Cu2CdPbS2Se2 (space group C2), +1.2% shear strain between [010] and [100] by r2SCAN (remark: without LO-TO splitting) → top optical phonon 280 cm-1
Z phase (CrTaN), -0.5% (100) biaxial strain by HSE06 (remark: without LO-TO splitting) → top optical phonon 617 cm-1
SnHf<sub>2</sub>Se<sub>6</sub> (space group P-3m1, no. 164), +0.5% (0001) biaxial strain by HSE06+D3 (remark: without LO-TO splitting) → top optical phonon 270 cm-1
ZnHgCd<sub>4</sub>Te<sub>6</sub> (space group P3m1, no. 156) by PBEsol (remark: without LO-TO splitting) → top optical phonon 181 cm-1
B1 quicklime, +0.8% [110] uniaxial strain by r2SCAN (remark: without LO-TO splitting) → top optical phonon 289 cm-1; vs lab value: unstrained CaO (Fm-3m): highest zone-centre phonon 295 cm⁻¹ (infrared dielectric response)
SrAg4Sb2 (space group R-3m), +3% uniaxial strain along [11-20], other dimensions held by r2SCAN (remark: without LO-TO splitting) → top optical phonon 131 cm-1
Ba<sub>2</sub>Li<sub>2</sub>SbAs (space group P-6m2, no. 187) by PBEsol (remark: without LO-TO splitting) → top optical phonon 367 cm-1
NbNi (space group P4/mmm) by r2SCAN (remark: without LO-TO splitting) → top optical phonon 241 cm-1
HgCd<sub>2</sub>Se<sub>3</sub> (space group Cc, no. 9), +1.5% (001) biaxial strain by Stillinger-Weber (force field) (remark: without LO-TO splitting) → top optical phonon 246 cm-1
Mo<sub>2</sub>V<sub>5</sub> (space group I4/mmm, no. 139), under 10 GPa by r2SCAN (remark: without LO-TO splitting) → top optical phonon 313 cm-1
W2MoS6 (space group Cm) by rVV10 (remark: without LO-TO splitting) → top optical phonon 427 cm-1
Rb<sub>2</sub>HfF<sub>6</sub> (rubidium hexafluorohafnate) (space group P-3m1, no. 164) by r2SCAN (remark: without LO-TO splitting) → top optical phonon 589 cm-1
SrZrO2Te (space group P4mm) by r2SCAN (remark: without LO-TO splitting) → top optical phonon 449 cm-1
RaAu2Cl6 (space group Immm) by PBEsol (remark: without LO-TO splitting) → top optical phonon 340 cm-1
δ-tungsten mononitride (space group P-6m2, no. 187), [1-100], [11-20] shear strain component = +1.8% by PET-OMat-S (machine-learned potential) (remark: without LO-TO splitting) → top optical phonon 394 cm-1
GaAlSrB<sub>2</sub>O<sub>7</sub> (space group R3, no. 146), +1.5% (0001) biaxial strain by MACE-MPA-0 (machine-learned potential) (remark: without LO-TO splitting) → top optical phonon 1212 cm-1
Ga<sub>5</sub>P<sub>4</sub>Sb (space group R3m, no. 160) by PBEsol (remark: without LO-TO splitting) → top optical phonon 368 cm-1
Hf<sub>2</sub>N (dihafnium nitride) (space group Pnnm, no. 58) by HSE06 (remark: without LO-TO splitting) → top optical phonon 567 cm-1
Pt<sub>2</sub>NaSe<sub>3</sub> (space group R-3m, no. 166) by PBEsol (remark: without LO-TO splitting) → top optical phonon 230 cm-1
Al<sub>2</sub>CuLiSe<sub>4</sub> (space group I-4, no. 82) by r2SCAN (remark: without LO-TO splitting) → top optical phonon 382 cm-1
ScAu2Sn (space group P4/mmm) by PBEsol (remark: without LO-TO splitting) → top optical phonon 212 cm-1
IrSrO<sub>3</sub> (space group Imma, no. 74) by r2SCAN (remark: without LO-TO splitting) → top optical phonon 674 cm-1
GeZr<sub>2</sub>S<sub>3</sub>Se<sub>3</sub> (space group P3m1, no. 156), biaxially strained by +1.5% in the (10-10) plane, cell otherwise fixed by rVV10 (remark: without LO-TO splitting) → top optical phonon 310 cm-1
AlPt<sub>4</sub>Ti (space group Cmmm, no. 65), lattice fixed to that of TiCu<sub>4</sub>Al by HSE06 (remark: without LO-TO splitting) → top optical phonon 374 cm-1
LuRbO2 (space group R-3m) by PBEsol (remark: without LO-TO splitting) → top optical phonon 512 cm-1
Al<sub>4</sub>Co<sub>5</sub>Ge (space group P4/mmm, no. 123), -0.5% [001] uniaxial strain by r2SCAN (remark: doubtful: the run may have ended in a false, metastable or unconverged electronic or spin state; without LO-TO splitting) → top optical phonon 395 cm-1
PbTi2O5 (space group Pmmn), at 6 GPa by PBEsol (remark: without LO-TO splitting) → top optical phonon 762 cm-1
Al<sub>2</sub>Co<sub>3</sub>Mg (space group P4/mmm, no. 123) by PET-OMat-S (machine-learned potential) (remark: without LO-TO splitting) → top optical phonon 381 cm-1
PbAg<sub>2</sub>MgSe<sub>4</sub> (space group I-42m, no. 121) by MACE-MPA-0 (machine-learned potential) (remark: without LO-TO splitting) → top optical phonon 246 cm-1
GaV<sub>2</sub>C (space group R3m, no. 160) by PBEsol (remark: without LO-TO splitting) → top optical phonon 723 cm-1
CdHg6Te7 (space group R3m) by r2SCAN (remark: without LO-TO splitting) → top optical phonon 147 cm-1
ZnBa<sub>2</sub>H<sub>6</sub> (space group P-3m1, no. 164), biaxially strained by +2.4% in the (0001) plane, cell otherwise fixed by r2SCAN (remark: without LO-TO splitting) → top optical phonon 1180 cm-1